Computed values

Formula & Space group & Case & measured & Method & Remark & Result \\
\hline
hexagonal HfB2 & - & [0001] axis strained uniaxially by +1% & unstrained HfB2 (P6/mmm): volume 9.90 Å³/atom (diffraction) & r2SCAN & - & cell volume per atom 9.9 Å³/atom \\
Sc3Mn2IrSnGe2 & Amm2 & - & - & rMS-RPBEl & - & net magnetic moment μ 0.72 Bohr magnetons per atom \\
cubic Eu2LuTaO6 & Fm-3m, No. 225 & - & - & PBE+U & - & net magnetic moment μ 1.40 Bohr magnetons per atom \\
monoclinic CaPdSi & P2_1/c, No. 14 & - & - & HSE12s & - & DOS near EF (about ±0.4 eV) 0.318 states/eV per atom \\
Ga7P3As4 & R3m & - & - & r2SCAN & - & harmonic mean of the directional hole effective masses 0.194 mₑ \\
T′-phase La2CuO4 & - & biaxial ε∥ = +0.8%, (100) plane & - & MS0 & - & DOS near EF (about ±0.2 eV) 0.103 states/eV per atom \\
Xe & Fm-3m & - & - & LDA & - & harmonic mean of the directional hole effective masses 1.943 mₑ \\
tetragonal Pd4Cd3Al & I4/mmm, No. 139 & - & - & r2SCAN+rVV10 & - & DOS near EF (about ±0.2 eV) 0.354 states/eV per atom \\
orthorhombic Ti3Co3RuAl & C222_1, No. 20 & shear strain of +6.75% between the [100] and [010] directions & - & CHGNet 0.3.0 (machine-learned potential) & - & strain energy 6.273 meV/atom; shear stress σs 2.351 GPa \\
NaCuCoTeSe & P3m1 & - & - & PBEsol & - & cell volume per atom 20.3 Å³/atom \\
cubic SiCl4 & I-43m, No. 217 & with the lattice vectors of SiBr4 & - & HSE06+D3 & - & optical absorption threshold at 10 per micron 8.383 eV; reflectance (589 nm) 3.385 %; refractive index n (λ = 589 nm) 1.451; extinction coefficient at 589 nm 0.000; refractive index n (λ = 193 nm) 1.611; extinction coefficient at 193 nm 0.000 \\
Pd & - & - & bulk modulus 180.8 GPa (fcc) & PBEsol & doubtful: the differences between the cells may be largely numerical noise or rounding & bulk modulus B 205 GPa \\
La4Au3Zn & Pmm2 & - & - & vdW-DF2 & - & DOS near EF (about ±0.2 eV) 1.030 states/eV per atom \\
tetragonal Ga2Mg5Bi & I4/mmm, No. 139 & biaxial ε∥ = +0.8%, (001) plane & - & HSE06 & - & DOS near EF (about ±0.2 eV) 0.392 states/eV per atom \\
rhombohedral B2Al3NP4 & R3m, No. 160 & - & - & HSE06 & - & cell volume per atom 14.6 Å³/atom \\
cubic MgAu2Al & Fm-3m, No. 225 & - & - & LDA (VWN)+SOC & - & theoretical energy band gap 0.00 eV \\
Hf3WCo2Ge3 & Amm2 & - & - & rSCAN & - & DOS near EF (about ±0.2 eV) 0.508 states/eV per atom \\
trigonal Ga2Al2NP3 & P3m1, No. 156 & - & - & r2SCAN & - & lattice parameter a 3.673 Å; cell length c 12.15 Å; calculated density 3.514 g/cm³; average distance from each atom to its closest neighbor 2.198 Å \\
monoclinic RhSn & C2/m, No. 12 & - & - & mBEEF & doubtful: it includes the strain energy of another functional's geometry & ΔEf -0.48 eV/atom \\
trigonal PdAuAgSn2 & P3m1, No. 156 & - & - & HSE06 & without LO-TO splitting & highest optical phonon frequency at Γ 170 cm⁻¹ \\
cubic TiPt4Cu & F-43m, No. 216 & - & - & HSE06 & doubtful: it includes the strain energy of another functional's geometry & ΔEf -0.32 eV/atom \\
monoclinic ordered Sb2S0.5Se2.5 & C2/m, No. 12 & biaxial ε∥ = -1.2%, (001) plane & - & PET-MAD-S 1.6 (machine-learned potential) & - & cell volume per atom 28.4 Å³/atom \\
monoclinic ordered HfSi1.25Ge0.75 & Cm, No. 8 & - & - & HSE06 & - & DOS near EF (about ±0.4 eV) 0.248 states/eV per atom \\
wolframite-type GaTaO4 & - & biaxial ε∥ = +1%, (010) plane & - & PET-OMAD-S (machine-learned potential) & - & cell volume per atom 10.7 Å³/atom \\